Calculated properties

We ran DFT (PBEsol) on CrGa2 (P6/mmm) and found that its N(E) within ~0.2 eV of EF is 0.571 states/eV per atom, its average Fermi velocity is 3.839 10⁵ m/s, its degree of spin polarisation around EF is 36.48 %, its single-crystal elastic constant C11 is 116.2 GPa, its single-crystal elastic constant C12 is 126.5 GPa and its single-crystal elastic constant C13 is 43.55 GPa. We ran PET-MAD-S 1.6 (machine-learned potential) on CdZnSSe (R3m) (uniaxially strained by -3% along [0001]) and found that its atomic volume is 23.7 Å³/atom. We ran r²SCAN-L on BaAgO2 (P4/mmm) and found that its atomic volume is 16.8 Å³/atom. We ran DFT (r2SCAN) on BaSrAgAuO4 (P-1) and found that its calculated density is 7.357 g cm⁻³, its mean nearest-neighbour distance is 2.170 Å, its a-axis length is 3.701 Å, its cell length b is 6.080 Å, its c-axis lattice parameter is 6.280 Å and its Sr–neighbour distance averaged over the 6 closest atoms is 2.563 Å. We ran DFT (r2SCAN) on VRu2Zn (P4/mmm) (uniaxially strained by -0.5% along [110]) and found that its atomic volume is 13.3 Å³/atom. We ran DFT (r2SCAN) on TaNiCu (P-6m2) and found that its ab-plane ρ × λ is 8.799 10⁻¹⁶ Ω m² and its product of resistivity and electron mean free path along the c direction is 6.555 10⁻¹⁶ Ω m². When TaTiN2 (Pmc21) is calculated with hybrid DFT (HSE06), the calculated band gap is 0.00 eV. We ran DFT (r2SCAN) on CoNi2Ga (P4/mmm) (uniaxially strained by -3% along [001]) and found that its a-axis length is 3.655 Å, its c-axis lattice parameter is 3.374 Å, its calculated density is 9.065 g cm⁻³, its mean nearest-neighbour distance is 2.487 Å, its min. Ni–1NN distance is 2.487 Å and its largest Ni–ligand distance in the first coordination shell is 2.584 Å. When SrHgSi (P63/mmc) (uniaxially strained by +2.4% along [0001]) is calculated with DFT (r2SCAN) (remark: doubtful: the k-mesh, or the interpolation on it, may be too coarse), the uniaxial normal stress (compression negative) is 1.479 GPa. We ran DFT (r2SCAN) on Sc3Se (Cmcm) and found that its atomic volume is 21.4 Å³/atom. We ran hybrid DFT (HSE06) on Ag2HgGeTe4 (I-42m) and found that its calculated band gap is 0.21 eV. When CsRb5Cl2Br4 (C2/m) is calculated with DFT (r2SCAN), the directionally averaged hole effective mass (harmonic mean) is 1.880 mₑ, the frequency of the highest optical mode at Γ in the computed cell is 115.9 cm⁻¹ and the energy relative to the composition-weighted average of Cs3ClBr2 and Rb3ClBr2 in their Immm forms is 2.751 meV atom⁻¹. When Ga2AlNSb2 (Imm2) is calculated with DFT (r2SCAN), the lowest optical-branch frequency at the BZ center (negative for an imaginary mode) is 50.75 cm⁻¹. We ran r²SCAN+SOC on RuB2 (Pmmn) (-0.5% (100) biaxial strain) and found that its calculated band gap is 0.00 eV. As measured, unstrained RuB2 (Pmmn) has a band gap of 0 eV (a metal, no gap). When TiCoGe (P-62m) (-1.2% uniaxial strain along [11-20]) is calculated with PET-OMat-S (machine-learned potential) (remark: without LO-TO splitting), the top zone-centre optical mode is 307 cm⁻¹. When Sc2IrCu (Fm-3m) is calculated with vdW-DF-cx (remark: doubtful: it includes the strain energy of another functional's geometry), the formation energy per atom is -0.71 eV/atom. When Ti3AuN (Pm-3m) (+1% (001) biaxial strain) is calculated with DFT (PBEsol) (remark: without LO-TO splitting), the top zone-centre optical mode is 681 cm⁻¹. We ran PET-OMat-S+D3(BJ) (machine-learned potential) on MgBiSbF12 (P1) (+3% (001) biaxial strain) and found that its atomic volume is 14.8 Å³/atom. When SrSnS2 (Pm) is calculated with MS1, the atomic volume is 27.2 Å³/atom. We ran DFT (r2SCAN) on HfSnO4 (I-4m2) (-0.8% (110) biaxial strain) and found that its atomic volume is 13.7 Å³/atom. When TaTi2N3 (Amm2) is calculated with PET-OMAD-S (machine-learned potential), the polycrystalline shear modulus in the Voigt-Reuss-Hill approximation is 178.1 GPa, the aggregate Young's modulus Y (VRH) is 436.5 GPa, the ν_VRH is 0.226, the longitudinal sound speed in the polycrystalline material is 7.503 km/s, the aggregate shear-wave velocity VS is 4.466 km/s and the elastic Debye temperature θD is 686.0 K. When ScRhAu2 (P4/mmm) (+3% uniaxial strain along [110], other dimensions held) is calculated with MS2, the calculated band gap is 0.00 eV. We ran DFT (PBEsol) on Mg2YAg3 (P4/mmm) (remark: doubtful) and found that its electrical resistivity at 300 K is 12.3 micro-ohm cm. We ran DFT (PBEsol) on Mg3Zn2In (P4/mmm) and found that its N(E) within ~0.2 eV of EF is 0.351 states/eV per atom, its unscreened plasma energy averaged over polarisation directions is 9.178 eV, its intraband plasma frequency ωp (E ∥ ab) is 9.052 eV, its c-axis unscreened plasma energy is 9.425 eV, its (ρλ)_avg over directions is 7.874 10⁻¹⁶ Ω m² and its ab-plane ρ × λ is 8.101 10⁻¹⁶ Ω m². We ran DFT (PBEsol) on KLaTe2 (R3m) (remark: without LO-TO splitting) and found that its top zone-centre optical mode is 151 cm⁻¹. We ran DFT (r2SCAN) on Ba2Bi2O7 (Imma) and found that its calculated band gap is 0.60 eV. When Ti2Si2TeSe (P4mm) is calculated with PET-MAD-S 1.6 (machine-learned potential) (remark: doubtful: it relaxed to a cell whose proportions differ from the given one's by over 8%; without LO-TO splitting), the top zone-centre optical mode is 400 cm⁻¹. We ran PET-OMat-S (machine-learned potential) on RuAsSe (P21/c) and found that its formation energy per atom is -0.40 eV/atom. We ran r²SCAN+D3(BJ) on SrCa3S4 (P4/mmm) (uniaxially strained by +0.75% along [110]) and found that its calculated band gap is 2.79 eV. We ran PET-OMat-S (machine-learned potential) on tetragonal SiS2 (+1% strain along the [100] axis, no transverse cell relaxation) and found that its strain energy Es is 0.326 meV atom⁻¹ and its uniaxial normal stress (compression negative) is 0.462 GPa. When Mn3ZnC (Pm-3m) (-1.2% (110) biaxial strain) is calculated with MS-B86bl, the N(E) within ~0.2 eV of EF is 0.494 states/eV per atom, the degree of spin polarisation around EF is -1.42 %, the highest spin moment of any atom is 3.223 Bohr magnetons, the strain energy Es is 3.639 meV atom⁻¹ and the average in-plane stress (σxx + σyy)/2 (tensile > 0) is -3.192 GPa. As measured, unstrained Mn3ZnC (Pm-3m) has an ordered moment of 1.3 μB (powder, for Mn, 295 K, neutron diffraction). When Ti2LiAl3 (Cmmm) is calculated with MS-B86bl, the calculated band gap is 0.00 eV.